DFT results

When a β-ditin pyrophosphate(010) slab in P-1 (top layer Sn, then O, from the bulk band edges) is calculated with DFT-HSE06, the CBM depth below vacuum is 1.68 eV.
We ran DFT-HSE06 on an alpha-dilithium oxide(331) slab (top layer Li, then O, from the bulk band edges) and found that its CBM depth below vacuum is -1.11 eV.
When the (510) surface of Ge5TeSe4 in C2/m (ending in Ge5TeSe4 over Ge5TeSe4, from the bulk band edges) is calculated with DFT-r2SCAN, the CBM depth below vacuum is 4.11 eV.
We ran DFT-r2SCAN on an alpha-La2WO6(110) slab (top layer O, then 2 O, a half layer of W, La2O, 2 O, O and LaO2, from the bulk band edges) and found that its CBM depth below vacuum is 3.34 eV.
When a monoclinic AgSnF5(100) slab in C2/c (top layer F, then F and AgSnF, from the bulk band edges) is calculated with DFT-HSE06, the CBM depth below vacuum is 5.64 eV.
We ran DFT-r2SCAN on a monoclinic Sr6Y2Al4O15(001) slab in C2 (top layer a half layer of Sr, then O, from the bulk band edges) and found that its CBM depth below vacuum is -0.85 eV.
We ran DFT-HSE06 on a (100)-oriented surface of tetragonal MgGa2O4 (magnesium gallium oxide) in P4_122 (top layer a half layer of Ga2O4, then MgGa3O4, from the bulk band edges) and found that its CBM depth below vacuum is 3.80 eV.
We ran DFT-r2SCAN on a monoclinic Mg5CdS6(111) slab in C2/m (top layer Mg2S2, then MgCdS2, from the bulk band edges) and found that its CBM depth below vacuum is 2.83 eV.
We ran DFT-HSE06 on a zinc-blende ZnS(110) slab in F-43m (top layer ZnS, then ZnS, from the bulk band edges) and found that its CBM depth below vacuum is 3.38 eV. Experiment gives it an electron affinity of 3.8 eV ((110) face, photoemission ionisation energy minus band gap).
When the (101) surface of ScSbTe3 in Pnma (ending in Sb over half a plane of Te and Te, from the bulk band edges) is calculated with r2SCAN+rVV10, the CBM depth below vacuum is 3.55 eV.
When a tetragonal ordered Mg0.5Zn0.5Se(001) slab in P-4m2 (top layer a half layer of Zn, then Se, from the bulk band edges) is calculated with DFT-HSE06, the CBM depth below vacuum is 3.50 eV.
We ran DFT-r2SCAN on a hexagonal Dy3CuGeS7(10-10) slab in P6_3 (top layer S, then S and Dy, from the bulk band edges) (remark: 4f levels left out) and found that its CBM depth below vacuum is 3.69 eV.
We ran DFT-r2SCAN on a tetragonal EuCuTeF(100) slab in P4/nmm (top layer EuCuTeF, then EuCuTeF, from the bulk band edges) and found that its CBM depth below vacuum is 1.90 eV.
When a triclinic ordered SnSe1.5S0.5(100) slab in P-1 (top layer 3 Se, then S, from the bulk band edges) is calculated with r2SCAN+rVV10, the CBM depth below vacuum is 5.66 eV.
We ran r2SCAN+U on an orthorhombic Y3CoO6(010) slab in Cmc2_1 (top layer 2 O, then O and 3 Y, from the bulk band edges) and found that its CBM depth below vacuum is 4.40 eV.
When a monoclinic ordered AgAlSe0.5S1.5(110) slab in C2 (top layer Ag, then S and Ag, from the bulk band edges) is calculated with DFT-r2SCAN, the CBM depth below vacuum is 3.66 eV.
We ran DFT-HSE06 on a triclinic Ba(PF6)F(001) slab in P-1 (top layer a half layer of F, then F and F, from the bulk band edges) and found that its CBM depth below vacuum is 0.81 eV.
We ran DFT-HSE06 on a tetragonal Ag2AlBS4(101) slab in I-4 (top layer Ag, then S, from the bulk band edges) and found that its CBM depth below vacuum is 2.88 eV.
We ran DFT-HSE06 on the (001) surface of Sr3SiO in Pnma (ending in 2 Sr over Sr, from the bulk band edges) and found that its CBM depth below vacuum is 1.12 eV.
We ran DFT-r2SCAN on an orthorhombic Sr2LaCu2GaO7(310) slab in Ima2 (top layer Cu, then Cu and Sr, from the bulk band edges) and found that its CBM depth below vacuum is 4.18 eV.
We ran DFT-HSE06 on a rhombohedral Rb2LiGaF6(11-20) slab in R-3m (top layer 2 F, then Rb2LiGaF2, from the bulk band edges) and found that its CBM depth below vacuum is 1.10 eV.
We ran DFT-HSE06 on the (10-11) surface of NiSnF6 in R-3 (ending in half a plane of Ni over F, from the bulk band edges) and found that its CBM depth below vacuum is 4.63 eV.
When the (010) surface of orthorhombic SrPbO3 in Pnma (ending in half a plane of O over Pb, from the bulk band edges) is calculated with DFT-r2SCAN, the CBM depth below vacuum is 4.78 eV.
We ran DFT-r2SCAN on a (010)-oriented surface of orthorhombic LiTiO(PO4) (lithium titanium oxyphosphate) in Pnma (top layer a half layer of Li, then O, from the bulk band edges) and found that its CBM depth below vacuum is 3.28 eV.